Simulation summary

Task: estimate the MACE-MPA-0 (machine-learned potential) result for CaLaGa4 in F-43m (remark: without LO-TO splitting).
Answer: highest Γ-point phonon frequency 175 cm-1

Task: estimate the SevenNet-l3i5 (machine-learned potential) result for UNi2In in Fm-3m (+3.6% biaxial strain in the (001) plane, other dimensions held) (remark: without LO-TO splitting).
Answer: highest Γ-point phonon frequency 138 cm-1

Task: estimate the PET-MAD-S 1.6 (machine-learned potential) result for Mg4 Pd3 Zn1 in #166 (remark: without LO-TO splitting).
Answer: highest Γ-point phonon frequency 281 cm-1

As measured, C3H5N3O4 (Cc) at ambient pressure has a highest zone-centre phonon of 3142 cm⁻¹ (infrared).
Task: estimate the r2SCAN+D3(BJ) result for C3H5N3O4 in #9 (at 1.5 gigapascals) (remark: without LO-TO splitting).
Answer: highest Γ-point phonon frequency 3348 cm-1

Task: estimate the MACE-MPA-0 (machine-learned potential) result for Lu1 Ni1 Si1 in #109 (remark: without LO-TO splitting).
Answer: highest Γ-point phonon frequency 356 cm-1

Task: estimate the DFT-LDA result for Ge1 Mn1 Ru1 in #194 (remark: without LO-TO splitting).
Answer: highest Γ-point phonon frequency 285 cm-1

Task: estimate the GGA-PBEsol result for Mg1 S2 Sc2 Se2 in #5 (remark: without LO-TO splitting).
Answer: highest Γ-point phonon frequency 347 cm-1

Task: estimate the GGA-PBEsol result for Ge1 Rh8 in #139 (remark: without LO-TO splitting).
Answer: highest Γ-point phonon frequency 231 cm-1

Task: estimate the SevenNet-l3i5 (machine-learned potential) result for Ni7 W1 in #225 (remark: without LO-TO splitting).
Answer: highest Γ-point phonon frequency 294 cm-1

Task: estimate the PET-OMat-S (machine-learned potential) result for Li2 S6 Sr1 Y3 in #12 (remark: without LO-TO splitting).
Answer: highest Γ-point phonon frequency 296 cm-1

Task: estimate the SevenNet-0 (machine-learned potential) result for Ba3SrPb2O6 in P-3m1 (remark: without LO-TO splitting).
Answer: highest Γ-point phonon frequency 587 cm-1

Experiment gives ZrGeO4 (I41/a) a highest zone-centre phonon of 802 cm⁻¹ (powder, Raman spectroscopy).
Task: estimate the MACE-MPA-0 (machine-learned potential) result for ZrGeO4 (zirconium germanate) in #14 (remark: without LO-TO splitting).
Answer: highest Γ-point phonon frequency 733 cm-1

Task: estimate the rVV10 result for Nb5O2 in I4/mmm (remark: without LO-TO splitting).
Answer: highest Γ-point phonon frequency 406 cm-1

Q: What does HSE give for Hf2NbSi2Ge in Cmmm (remark: without LO-TO splitting)?
A: The highest Γ-point phonon frequency is 361 cm-1.

Task: estimate the GGA-PBEsol result for HfWV2Si4 in Pmm2 (remark: without LO-TO splitting).
Answer: highest Γ-point phonon frequency 427 cm-1

Q: What does PET-OMat-S (machine-learned potential) give for Fe1 Mn1 Ni9 Pd1 in #99 (remark: without LO-TO splitting)?
A: The highest Γ-point phonon frequency is 280 cm-1.

Task: estimate the HSE result for Al1 Ge1 Pt5 in #123 (remark: without LO-TO splitting).
Answer: highest Γ-point phonon frequency 250 cm-1

Task: estimate the SevenNet-l3i5 (machine-learned potential) result for V2PtPdGa2 in P-6m2 (remark: not the ground state; without LO-TO splitting).
Answer: highest Γ-point phonon frequency 227 cm-1

Q: What does SevenNet-l3i5 (machine-learned potential) give for RuTi2O6 in P312 (remark: without LO-TO splitting)?
A: The highest Γ-point phonon frequency is 688 cm-1.

Q: What does HSE give for F6 Rb1 U1 in #148 (remark: doubtful; without LO-TO splitting)?
A: The highest Γ-point phonon frequency is 615 cm-1.

Task: estimate the HSE result for Ga2 Hf2 Nb1 in #127 (remark: without LO-TO splitting).
Answer: highest Γ-point phonon frequency 270 cm-1

Task: estimate the GGA-PBEsol result for Pb3 S4 Se2 Sn3 in #156 (remark: without LO-TO splitting).
Answer: highest Γ-point phonon frequency 231 cm-1

Task: estimate the MACE-MPA-0 (machine-learned potential) result for Cu3 O4 Sr1 in #65 (remark: without LO-TO splitting).
Answer: highest Γ-point phonon frequency 510 cm-1

Q: What does MACE-MPA-0 (machine-learned potential) give for O6 Sn1 V2 in #15 (remark: without LO-TO splitting)?
A: The highest Γ-point phonon frequency is 852 cm-1.

Q: What does PET-OMAD-S (machine-learned potential) give for Cu2MgGeSe4 in I-4 (remark: without LO-TO splitting)?
A: The highest Γ-point phonon frequency is 289 cm-1.

Q: What does SevenNet-0 (machine-learned potential) give for NbCoPb in P-62m (remark: without LO-TO splitting)?
A: The highest Γ-point phonon frequency is 214 cm-1.

Q: What does PET-OMat-S (machine-learned potential) give for Ag1 Au1 In4 La2 in #38 (remark: without LO-TO splitting)?
A: The highest Γ-point phonon frequency is 153 cm-1.

Task: estimate the r²SCAN result for Pb3 S1 Se2 in #164 (under biaxial strain of -1.5% in the (0001) plane) (remark: without LO-TO splitting).
Answer: highest Γ-point phonon frequency 207 cm-1

Task: estimate the PET-MAD-S 1.6 (machine-learned potential) result for C2 Ta1 Ti3 Zn2 in #156 (remark: without LO-TO splitting).
Answer: highest Γ-point phonon frequency 668 cm-1

Task: estimate the GGA-PBEsol result for Mg1 P1 Zr3 in #221 (remark: without LO-TO splitting).
Answer: highest Γ-point phonon frequency 510 cm-1

Task: estimate the SevenNet-0 (machine-learned potential) result for Co2 Mg3 Y4 in #10 (remark: without LO-TO splitting).
Answer: highest Γ-point phonon frequency 216 cm-1

Q: What does MACE-MPA-0 (machine-learned potential) give for Mo1 O6 V2 in #162 (remark: without LO-TO splitting)?
A: The highest Γ-point phonon frequency is 448 cm-1.